Simulation summary

At the GW (G0W0@PBE) level, hafnium germanate [Cmmm] (under +5.4% shear between [001] and [100]) shows a calculated minimum direct band gap of 3.231 eV. At the DFT (PBE) level, PbSb2O6 [R3] shows a calculated minimum direct band gap of 0.970 eV. According to HSE06@PBE, Mg2Na2CS [P4mm] (biaxial ε_∥ = -1.5%, (001) plane) has a calculated minimum direct band gap of 1.692 eV. At the HSE06@PBE level, WSSe [R3m] (under 1 GPa pressure) shows a calculated minimum direct band gap of 2.345 eV. In the lab, WSSe (alloy, P63/mmc) shows an optical gap of 1.77 eV (1 layer, micro-photoluminescence peak). According to HSE06@PBE, Na6AsPS4Se4 [P1] has a calculated minimum direct band gap of 1.961 eV. According to DFT (PBE), GeSi2N4 [Pm] (biaxial ε_∥ = -1.5%, (100) plane) has a calculated minimum direct band gap of 3.665 eV. At the DFT (r2SCAN) level, ordered Sn0.125Si0.375Ge0.5 [Amm2] (+2.4% uniaxial strain parallel to [010]) (remark: doubtful: the gap is so narrow that the bands may be crossed or inverted) shows a calculated minimum direct band gap of 0.157 eV. At the DFT (PBEsol) level, stishovite (silica) [P42/mnm] shows a calculated minimum direct band gap of 5.318 eV. Measurements on SiO2 (P42/mnm) find an optical gap of 8.75 eV (single crystal, 290 K, optical absorption threshold). At the DFT (PBEsol) level, VNbO5 [Cm] (biaxial ε_∥ = -1.2%, (001) plane) shows a calculated minimum direct band gap of 1.985 eV. According to hybrid DFT (HSE06), SnZnS2 [P-6m2] has a calculated minimum direct band gap of 1.222 eV. According to hybrid DFT (HSE06), K3GaS3 [P21/c] (on the lattice of K3GaSe3) has a calculated minimum direct band gap of 3.487 eV. According to DFT (PBEsol), SnGe2O6 [C2] has a calculated minimum direct band gap of 2.667 eV. According to DFT (r2SCAN), NaRbSe [F-43m] has a calculated minimum direct band gap of 2.406 eV. At the LAK level, wurtzite ZnSe [P63mc] shows a calculated minimum direct band gap of 2.183 eV. Experimentally, it has a band gap of 2.83 eV (wurtzite, 300 K). According to HSE06@PBE, BAl3As4 [Amm2] has a calculated minimum direct band gap of 1.194 eV. At the GW (G0W0@PBEsol) level, zinc tantalate [C2/m] shows a calculated minimum direct band gap of 5.907 eV. When ZnTa2O6 (Pbcn) is measured, the band gap is 4.36 eV. At the r²SCAN0 level, Sr6GeN2S [P4/mmm] shows a calculated minimum direct band gap of 1.447 eV. According to hybrid DFT (HSE06), ZrTi3O8 [Cm] (at 5 GPa) has a calculated minimum direct band gap of 4.641 eV. At the HSEsol level, BiBaO2Cl [Cmcm] (biaxial ε_∥ = +2%, (001) plane) shows a calculated minimum direct band gap of 4.410 eV. Measurements on unstrained BiBaO2Cl (Cmcm) find a band gap of 3.71 eV (powder, UV-vis diffuse reflectance). At the PBE0 level, ZnCdNCl [P3m1] shows a calculated minimum direct band gap of 0.828 eV. At the HSE06@PBE level, NbTaLi2O6 [R3] (biaxial ε_∥ = -1%, (0001) plane) shows a calculated minimum direct band gap of 5.532 eV. According to HSE06@PBE, NaCl-type silver iodide has a calculated minimum direct band gap of 3.209 eV. When AgI (wurtzite, P63mc) is measured, the band gap is 2.8 eV (300 K). At the HSE06@PBE level, a 2D form of Sn3CaO4 shows a calculated minimum direct band gap of 2.670 eV. At the HSE06@PBE level, Al5GaSb3As3 [Pm] (+1.5% uniaxial strain parallel to [001]) shows a calculated minimum direct band gap of 1.139 eV. According to DFT (PBEsol), Ta2LuYO8 [P2] has a calculated minimum direct band gap of 4.385 eV. According to DFT (PBE), ordered Sc0.75Al0.25N [R-3m] (+1.5% biaxial strain in (10-10), no Poisson relaxation) has a calculated minimum direct band gap of 1.484 eV. According to hybrid DFT (HSE06), Sc7AlN8 [Cm] (on the lattice of In7AlN8) has a calculated minimum direct band gap of 4.138 eV. According to HSE06@PBE, In5GaTe2Se4 [P3m1] (+1.5% uniaxial strain along [11-20]) (remark: doubtful: the gap is so narrow that the bands may be crossed or inverted) has a calculated minimum direct band gap of 0.031 eV. According to hybrid DFT (HSE06), ordered Sc0.875In0.125N [P2/m] (under 12 GPa pressure) has a calculated minimum direct band gap of 1.358 eV. According to DFT (PBEsol), In3Al4P3As4 [R3m] (+1.6% biaxial strain in the (0001) plane) has a calculated minimum direct band gap of 0.777 eV. According to TPSS, TiSnS4 [P-3m1] (+0.8% biaxial strain in the (0001) plane) has a calculated minimum direct band gap of 0.506 eV. At the B3PW91 level, Ge2Si [C2/m] (biaxial ε_∥ = +0.5%, (001) plane) shows a calculated minimum direct band gap of 2.007 eV.